| crystal | symmetry | system | method | remark | result | lab value |
|---|---|---|---|---|---|---|
| MnCoNiSe$_3$ | - | substitutional Cl on the Se site (next to 2 Mn and 3 Ni) in a sheet, substitution level 1/18 | r2SCAN+rVV10 | doubtful | electronic DOS in a window of about ±0.4 eV centered on the Fermi energy 0.557 states/eV per atom; spin polarization P close to the Fermi level 31.90 %; total spin magnetic moment of the cell 27.56 Bohr magnetons; maximum atom-resolved spin moment 3.938 Bohr magnetons | - |
| tetragonal Hf$_3$NbCN$_2$ | I4mm | substitutional Ti on the Hf site (4-fold site), substitution level 1/15 | r2SCAN+SOC | - | electronic DOS in a window of about ±0.4 eV centered on the Fermi energy 0.409 states/eV per atom | - |
| orthorhombic Pt$_3$Pd$_{13}$ | Amm2 | - | r2SCAN+SOC | - | electronic DOS in a window of about ±0.4 eV centered on the Fermi energy 1.550 states/eV per atom | - |
| hexagonal Mg$_3$Hf$_3$Zr | P6$_3$/m | - | LDA | - | electronic DOS in a window of about ±0.4 eV centered on the Fermi energy 0.870 states/eV per atom | - |
| L12 VPd$_3$ | - | - | r²SCAN | not the ground state | electronic DOS in a window of about ±0.4 eV centered on the Fermi energy 0.929 states/eV per atom; spin polarization P close to the Fermi level 54.15 %; Voigt–Reuss–Hill shear modulus 62.87 GPa; Young's modulus (Voigt–Reuss–Hill average) 167.4 GPa; elastic stiffness c11 197.7 GPa; elastic stiffness c12 149.5 GPa | VPd3 (I4/mmm): shear modulus 75.5 GPa (ultrasonic sound velocities at 10 MHz) |
| Ba4CaAl5Sn | P-6m2 | - | r²SCAN | doubtful | electronic DOS in a window of about ±0.4 eV centered on the Fermi energy 0.303 states/eV per atom | - |
| cubic TlPdF$_3$ | Pm$\bar{3}$m | neutral antisite Tl on the Pd sublattice, simulation box of 40 atoms | GGA-PBEsol | - | electronic DOS in a window of about ±0.4 eV centered on the Fermi energy 0.226 states/eV per atom | - |
| hexagonal Mg$_2$Cu$_3$Ga | P6$_3$/mmc | substitutional Sn on the Ga site, dopant: Sn, 25% | HSE | doubtful | electronic DOS in a window of about ±0.4 eV centered on the Fermi energy 0.237 states/eV per atom | - |
| hexagonal Mg$_{10}$Zn$_3$Ga$_3$ | P$\bar{6}$2m | neutral antisite Zn on the Ga sublattice, simulation box of 32 atoms | r²SCAN | - | electronic DOS in a window of about ±0.4 eV centered on the Fermi energy 0.353 states/eV per atom | - |
| AlB2-type ScZn$_2$ | - | - | mBEEF | - | electronic DOS in a window of about ±0.4 eV centered on the Fermi energy 0.624 states/eV per atom | - |
| trigonal Pt$_2$Bi$_3$Te | P$\bar{3}$ | substitutional Se on the Te site, substitution level 1/6 | r²SCAN | - | electronic DOS in a window of about ±0.4 eV centered on the Fermi energy 0.427 states/eV per atom | - |
| Sc4Te4Se | C2/m | Br substituting for Te (5-fold site), 1 in 12 | r²SCAN | - | electronic DOS in a window of about ±0.4 eV centered on the Fermi energy 0.476 states/eV per atom | - |
| cubic PdSe$_2$ | - | - | LDA | - | electronic DOS in a window of about ±0.4 eV centered on the Fermi energy 0.557 states/eV per atom | - |
| triclinic ordered NbWS$_{3.5}$Se$_{0.5}$ | P1 | neutral antisite Se on the W sublattice (next to 5 S and 1 Se), simulation box of 24 atoms | vdW-DF-cx | - | electronic DOS in a window of about ±0.4 eV centered on the Fermi energy 0.370 states/eV per atom | - |
| tetragonal CuAu$_{23}$Si$_4$ | I4/mmm | - | LDA | - | electronic DOS in a window of about ±0.4 eV centered on the Fermi energy 0.293 states/eV per atom | - |
| rhombohedral Ir$_2$CoAl$_4$ | R$\bar{3}$m | - | r²SCAN | - | electronic DOS in a window of about ±0.4 eV centered on the Fermi energy 0.501 states/eV per atom | - |
| WPdNi4 | F-43m | - | HSE | - | electronic DOS in a window of about ±0.4 eV centered on the Fermi energy 0.557 states/eV per atom | - |
| tetragonal YMnCrSi$_2$ | I$\bar{4}$m2 | neutral Cr vacancy, simulation box of 25 atoms | HSE | - | electronic DOS in a window of about ±0.4 eV centered on the Fermi energy 0.267 states/eV per atom; spin polarization P close to the Fermi level 0.01 %; total spin magnetic moment of the cell 4.433 Bohr magnetons; maximum atom-resolved spin moment 3.898 Bohr magnetons | - |
| Sr2MgPd4Sb3 | P-4m2 | - | OFR2 | - | electronic DOS in a window of about ±0.4 eV centered on the Fermi energy 0.433 states/eV per atom | - |
| monoclinic ordered Hf$_{0.5}$Ti$_{0.5}$Ge$_{0.25}$Si$_{1.75}$ | C2 | substitutional As on the Ge site, substitution level 1/4 | HISS | - | electronic DOS in a window of about ±0.4 eV centered on the Fermi energy 0.240 states/eV per atom | - |
| monoclinic Co$_3$NiAg$_2$Sb$_8$ | Cm | - | HSE | - | electronic DOS in a window of about ±0.4 eV centered on the Fermi energy 0.384 states/eV per atom | - |
| monoclinic Ti$_2$Mo$_3$Si$_4$ | P2$_1$/c | substitutional As on the Si site (next to 4 Mo, 1 Si and 4 Ti), substitution level 1/16 | r²SCAN | - | electronic DOS in a window of about ±0.4 eV centered on the Fermi energy 0.668 states/eV per atom | - |
| tetragonal CrPt$_2$Ni | P4/mmm | substitutional W on the Cr site, dopant: W, 25% | HISS | - | electronic DOS in a window of about ±0.4 eV centered on the Fermi energy 0.274 states/eV per atom; spin polarization P close to the Fermi level 30.75 %; total spin magnetic moment of the cell 15.42 Bohr magnetons; maximum atom-resolved spin moment 3.930 Bohr magnetons | - |
| tetragonal Zr$_2$RuPd | P4/mmm | neutral antisite Zr on the Pd sublattice, simulation box of 32 atoms | GGA-PBEsol | - | electronic DOS in a window of about ±0.4 eV centered on the Fermi energy 0.855 states/eV per atom | - |
| tetragonal HfRh$_2$Ag | P4/mmm | - | SG4 | - | electronic DOS in a window of about ±0.4 eV centered on the Fermi energy 0.850 states/eV per atom | - |
| NbRu2Al | Fm-3m | Pd substituting for Al, 1 in 8 | r2SCAN+rVV10 | - | electronic DOS in a window of about ±0.4 eV centered on the Fermi energy 0.384 states/eV per atom | - |
| La2Ni4InGa3 | P-4m2 | neutral Ni-on-Ga antisite (4-fold site), 30-atom cell | HSEsol | - | electronic DOS in a window of about ±0.4 eV centered on the Fermi energy 0.566 states/eV per atom | - |
| B2 RuAl | Pm$\bar{3}$m | substitutional Ta on the Ru site, substitution level 1/16 | rev-vdW-DF2 | - | electronic DOS in a window of about ±0.4 eV centered on the Fermi energy 0.607 states/eV per atom | - |
| hexagonal HfZrMoN$_3$ | P$\bar{6}$m2 | - | GGA-PBEsol | - | electronic DOS in a window of about ±0.4 eV centered on the Fermi energy 0.534 states/eV per atom | - |
| monoclinic ordered CuNiZn$_2$Si$_{0.5}$Ge$_{0.5}$ | P2/m | - | HSE | - | electronic DOS in a window of about ±0.4 eV centered on the Fermi energy 0.206 states/eV per atom; enthalpy of mixing ΔH$_{mix}$ from the P2/m end members CuNiZn$_2$Ge and CuNiZn$_2$Si -1.271 meV/atom | - |
| Pd13B2 | P-1 | Ga substituting for B, 1 in 4 | HSE | - | electronic DOS in a window of about ±0.4 eV centered on the Fermi energy 0.609 states/eV per atom | - |
| tetragonal PrLiIn$_5$ | P4/mmm | - | GGA-PBEsol | - | electronic DOS in a window of about ±0.4 eV centered on the Fermi energy 1.106 states/eV per atom; spin polarization P close to the Fermi level 60.48 %; maximum atom-resolved spin moment 2.014 Bohr magnetons | - |